Computed values

Ba4TiSnO8 [Cmmm] was studied in DFT-r2SCAN, where its density equals 6.32 g/cm³, its energy above competing phases equals 8 meV/atom and its cohesive energy equals 5.71 eV/atom.

Within DFT-r2SCAN, NiBeP [Pnma] is found to have a magnetic moment of 0.00 μB per atom.

orthorhombic MgLiN was studied in r2SCANh, where its volume equals 10.2 Å³ per atom.

CsYbBr3 [Pm-3m] was studied in DFT-HSE06, where its theoretical least direct gap equals 2.99 eV.

MgLi2Ge [P63/mmc, No. 194] was studied in DFT-PBE, where its volume equals 18.5 Å³ per atom.

Mn2Cs9O2F9 [I4/mmm, No. 139] was studied in a learned potential, on a structure that the potential relaxed and DFT didn't, where its volume by a learned potential, on a structure that it relaxed and DFT didn't equals 23.29 Å³ per atom, its formation energy by a learned potential, on a structure that it relaxed and DFT didn't equals -2.686 eV per atom and its energy above rivals by a learned potential, on a structure that it relaxed and DFT didn't equals 28 meV per atom.

CaB2S4 [I-4] was studied in a fit to the RPA's screening (on r2SCAN's bands), where its inverse range of the screening equals 1.32 Å⁻¹.

CoNaF3 [Cc, No. 9] was studied in DFT-PBE, where its largest atomic moment equals 2.38 μB, its magnetisation equals 0.00 T and its lead of parallel spins over the best other order equals -2 meV per magnetic atom. Experiment gives CoNaF3 (Pnma) an ordered moment of 2.89 μB (for Co, 4 K, powder neutron diffraction).